In5As3Sb2 (C2/m, monoclinic) was studied in PBEsol, where its density of states within about 0.4 eV of the Fermi level equals 0.524 states/eV per atom.
Substitutional Sn on the Zn site in Y4Ag3Zn (P4/mmm, tetragonal) (1-in-4 replacement) was studied in r²SCAN+SOC, where its density of states within about 0.4 eV of the Fermi level equals 0.711 states/eV per atom.
L10 CoPt (P4/mmm, tetragonal) was studied in r²SCAN, where its density of states within about 0.4 eV of the Fermi level equals 0.830 states/eV per atom, its spin polarisation near the Fermi level equals -63.44 % and its largest spin moment on one atom equals 2.159 μB. Measurements on it find an ordered moment of 1.7 μB (for Co, on a powder).
Cr7Fe (R-3m, rhombohedral) was studied in PBEsol, where its density of states within about 0.4 eV of the Fermi level equals 0.993 states/eV per atom, its spin polarisation near the Fermi level equals 12.39 % and its largest spin moment on one atom equals 1.392 μB.